Simulation summary

r2SCAN predicts that MnFe4Ru7Ga4 in No. 215 has an E_f of -0.2 eV/atom.
r2SCAN gives K2SrSnI6 in No. 11 an E_f of -1.4 eV/atom.
r2SCAN gives Ba3CaSe4 in No. 164 a mean atomic volume of 34 A^3/atom.
r2SCAN gives MgFe4Al8 in No. 139 an E_f of -0.2 eV/atom.
rev-vdW-DF2 predicts that TaI2Br3 in No. 59 has a density of 4.64 g/cc and a decomposition energy (negative if stable) of 64 meV atom⁻¹.
the learned potential PET-MAD, at its own relaxed structure and not DFT's gives SrIrZn4 in No. 63 a relaxed volume (MLIP only) of 18.62 A^3/atom, a MLIP formation energy of the MLIP-relaxed structure of -0.287 eV/atom and an energy relative to competing phases after MLIP-only relaxation of 11 meV atom⁻¹.
r2SCAN predicts that KAg4F3 in No. 164 has a density of 5.96 g/cc, a decomposition energy (negative if stable) of 60 meV atom⁻¹, a cohesive energy per atom of 3.18 eV/atom and a density of states at the Fermi level of 0.10 per eV per atom.
In the lab, Na3PS4 (P-421c) shows a volume of 21.44 Å³/atom (300 K, diffraction). r2SCAN predicts that tetragonal sodium thiophosphate in No. 114 has a mean atomic volume of 21 A^3/atom.
r²SCAN+U gives Mn2O(PO4) in No. 15 a density of 3.97 g/cc and a decomposition energy (negative if stable) of 21 meV atom⁻¹.
r²SCAN+rVV10 predicts that Fe3Cl8 in No. 164 has a density of 3.12 g/cc, a decomposition energy (negative if stable) of 4 meV atom⁻¹, a cohesive energy per atom of 3.45 eV/atom and a density of states at the Fermi level of 0.38 per eV per atom.
r2SCAN gives ZnMn2Te4 in I-4 a net magnetic moment μ of 1.1 μB per atom.
HSE06 gives bismuth pentafluoride (BiF5) in No. 87 a computed VBM–CBM gap of 4.2 eV.
PBE predicts that Be5B7 in P-43m has a density of 2.41 g/cc, a cohesive energy per atom of 5.22 eV/atom and a density of states at the Fermi level of 0.09 per eV per atom.
PET-MAD corrected by r²SCAN gives VBO4 in I-4 (temperature: 1200) a mean linear thermal expansion coefficient from 300 to 1200 K by molecular dynamics with a DFT-corrected potential of 6.4 ×10⁻⁶ K⁻¹ and a magnitude of the mean CLTE, 300 K to 1200 K of 6.4 ×10⁻⁶ K⁻¹.
r²SCAN+U predicts that RbV2O5 in No. 9 has a mean atomic volume of 17 A^3/atom.
r2SCAN predicts that ScRh6P4 in No. 187 has an E_f of -0.9 eV/atom.